Computed values

formula	symmetry	system	theory	remark	result	experiment
TiRu3O8	R-3	neutral O vacancy (next to 2 Ru and 1 Ti), 24-atom cell	DFT (LDA)	-	mean density of states in a window of roughly ±0.4 eV centred on EF 0.680 states/eV per atom	-
orthorhombic ordered Hf0.25Zr0.5Ti0.25O2	No. 21	neutral Hf on the Zr site, supercell of 36 atoms	hybrid DFT (HSE06)	-	theoretical largest Eg near the Fermi energy 4.629 eV; theoretical occupied-unoccupied gap 4.629 eV	-
monoclinic CdMg9O12Zn2	No. 12	-	vdW-DF	doubtful: it includes the strain energy of another functional's geometry	formation energy from the elements -2.67 eV per atom	-
rhombohedral ordered CdS0.5Se0.5	No. 166	(11-20) surface plane, slab thickness = 7.8 Å	DFT (r2SCAN)	-	ionization potential 5.33 eV	-
BiS2	C2/m	-	PBE0@PBE	-	theoretical band gap 2.18 eV	band gap 1.1 eV (monoclinic high-pressure phase, powder, UV-Vis-NIR spectroscopy)
orthorhombic Fe3Ni	No. 65	(010) surface plane, slab thickness = 3.9 Å	optB86b-vdW	-	mean density of states in a window of roughly ±0.2 eV centred on EF 1.219 states/eV per atom; spin polarization around the Fermi energy -63.59 %; highest spin moment of any atom 2.717 Bohr magnetons	-
orthorhombic GeSiTi	No. 43	(100) surface plane, slab thickness = 6.1 Å	BLYP	-	work function 3.74 eV	-
hexagonal BMg3N3	-	substitutional Si impurity at the B site, substituted fraction x = 1/8	AM05	doubtful: it includes the strain energy of another functional's geometry	ΔE_sub 2.56 eV	-
trigonal MoN2Ta	No. 156	(11-20) surface plane, slab thickness = 9.2 Å	DFT-PBE	doubtful: it includes the strain energy of another functional's geometry	surface formation energy 1.09 J/m^2	-
monoclinic ordered Ge0.5Si0.5O2	No. 4	-	HSE06@PBE	-	theoretical band gap 5.89 eV	-
ordered HfSe1.5S0.5	-	2D form	HSEsol	-	theoretical band gap 1.18 eV	-
tetragonal ordered ZnTe0.5Se0.25S0.25	No. 111	-	Stillinger-Weber (force field)	-	GH 32.84 GPa; E_Hill 86.93 GPa; highest Gamma-point phonon wavenumber of the calculated cell 406.9 1/cm; mixing enthalpy with respect to P-43m Zn4Te3Se and P-43m Zn4SeS3 21.89 meV per atom; ν_VRH 0.324; polycrystalline longitudinal elastic wave velocity vl 4.907 km s⁻¹	-
halite (ClNa)	-	(110) surface plane, slab thickness = 6.0 Å	PBE0@PBE	-	theoretical band gap 6.06 eV	bulk ClNa (ClNa type, Fm-3m): band gap 8.5 eV
tetragonal NNbTa	No. 129	(100) surface plane, slab thickness = 6.2 Å	DFT-PBEsol	-	mean density of states in a window of roughly ±0.2 eV centred on EF 0.811 states/eV per atom	-
orthorhombic GeHfO4	No. 65	-	MACE-MPA-0+D3(BJ) (machine-learned potential)	-	GH 105.4 GPa; E_Hill 269.4 GPa; ν_VRH 0.278; polycrystalline longitudinal elastic wave velocity vl 6.582 km s⁻¹; aggregate shear-wave velocity VS 3.649 km s⁻¹; Debye temperature derived from elastic moduli 543.8 K	-
tetragonal ordered NaAlSi0.5Ge0.5	No. 99	neutral Na on the Ge site, supercell of 24 atoms	DFT (LDA)	-	mean density of states in a window of roughly ±0.4 eV centred on EF 0.252 states/eV per atom	-